Computed values

ZnO, (0001) biaxial strain, ε = +1.2% by HSE06@PBE → calculated band gap 2.56 eV [lab value: unstrained ZnO (wurtzite, P63mc): band gap 3.38 eV]
ordered Li$_{2}$Te$_{0.25}$S$_{0.75}$ [Pm-3m] by PET-OMAD-S (machine-learned potential) → transverse speed of sound in a polycrystal 3.353 km/s, elastic Debye temperature 430.9 K
IrCuIn$_{2}$ [P4/mmm] by PET-OMAD-S (machine-learned potential) (remark: doubtful: the cell is unstable against strain in DFT) → elastic constant C11 93.20 GPa, elastic constant C12 165.6 GPa, elastic constant C13 126.0 GPa, elastic constant C33 187.7 GPa, elastic constant C44 62.63 GPa
SnGeO4 [Cmmm] by GGA-PBEsol → calculated band gap 0.96 eV
SrLa3 [Pm-3m] by PET-OMAD-S (machine-learned potential) → formation energy 0.15 eV per atom
Ga$_{3}$NP$_{2}$ [P3m1] by GGA-PBEsol → elastic constant C44 50.04 GPa, Poisson's ratio (Hill average) 0.275, Vickers hardness (empirical estimate) 7.921 GPa, longitudinal speed of sound in a polycrystal 6.046 km/s, transverse speed of sound in a polycrystal 3.371 km/s, elastic Debye temperature 433.8 K
TaRuRhTi [P4mm] by GGA-PBEsol → elastic constant C13 176.8 GPa, elastic constant C33 373.3 GPa, elastic constant C44 78.25 GPa, Drude plasma energy (mean over directions) 5.300 eV, Drude plasma energy (in the basal plane) 5.172 eV, Drude plasma energy (along c) 5.546 eV
CdCl$_{2}$ [R-3m], P = 3 GPa by PET-MAD-S 1.6+D3(BJ) (machine-learned potential) → volume 22.6 Å³ per atom [lab value: CdCl2 (R-3m) at ambient pressure: volume 24.94 Å³/atom (diffraction)]
antifluorite Li$_{2}$Te [Fm-3m] by PBE0@PBE → calculated band gap 3.76 eV
nitratine (NaNO$_{3}$), P = 5 GPa by GGA-PBEsol (remark: doubtful) → hole mass (harmonic mean over directions) 6.320 m_e
OsSi [Pm-3m] by GGA-PBE → volume 12.9 Å³ per atom [lab value: OsSi (P213): volume 13.22 Å³/atom (diffraction)]
delta′-NbN [P6$_{3}$/mmc], (0001) biaxial strain, ε = -1% by r²SCAN → lowest optical phonon at the zone centre (negative if imaginary) 181.4 cm⁻¹, resistivity from phonons at 300 K (in the basal plane) 19.37 μΩ cm, resistivity from phonons at 300 K (along c) 15.59 μΩ cm, electron-phonon coupling constant λ 0.172, electrons' mean free path at 300 K 16.53 nm [lab value: unstrained NbN (fcc, Fm-3m): resistivity 78 μΩ cm; unstrained NbN (phase not stated): electron–phonon coupling constant 0.95 (femtosecond pump-probe reflectivity); unstrained NbN (δ, cubic, B1 (rock-salt), Fm-3m): resistivity 60 μΩ cm]